Simulation summary

Crystal; Space group; Case; Functional; Calculated minimum direct band gap [eV]; measured
Pb2SSe; R-3m; -; PBE0; 1.313; PbS0.5Se0.5 (alloy, Fm-3m): band gap = 0.33 eV (300 K)
ZnTe; F-43m; +0.8% biaxial strain in the (001) plane; GGA-PBEsol; 1.159; unstrained ZnTe (F-43m): band gap = 2.2 eV (approximate)